First-principles data

[HSE06 hybrid DFT] CuCr2PaO8 in I-4m2: calculated minimum direct energy gap = 1.63 eV, calculated band gap with SOC = 1.59 eV
[r2SCAN meta-GGA] orthorhombic Ga2Zn2Au7 in #44: 450 nm reflectance = 69 %, 550 nm reflectance = 71 %, 633 nm reflectance = 76 %, 650 nm reflectance = 77 %
[r2SCAN meta-GGA] tetragonal PdSr2O4 in #139: 450 nm reflectance = 14 %, 550 nm reflectance = 19 %, 633 nm reflectance = 26 %, 650 nm reflectance = 27 %
[r2SCAN+U] triclinic UP2O7 in #1: stiffness matrix element C44 = 20.1 GPa, stiffness matrix element C55 = 22.0 GPa, stiffness matrix element C66 = 19.9 GPa, stiffness matrix element C14 = 0.6 GPa, stiffness matrix element C15 = -1.7 GPa, stiffness matrix element C16 = 2.0 GPa
[r2SCAN meta-GGA] monoclinic PtSr2SbO6 in #12: d_NN(Sb–O) = 1.94 angstrom, d_NN(Pt–O) = 1.95 angstrom, d_NN(Sr–O) = 2.44 angstrom
[r2SCAN+U] Rb5Np2F12 in P-1: V/N = 20.1 Å3/atom
[r2SCAN meta-GGA] LaPd2Sb2 in P4/nmm: ρ_calc = 8.60 g/cm3
[r2SCAN+rVV10] tetragonal osmium tetroxide in #121: V/N = 15.0 Å3/atom [observed: OsO4 (C2): volume = 16.43 Å³/atom (diffraction)]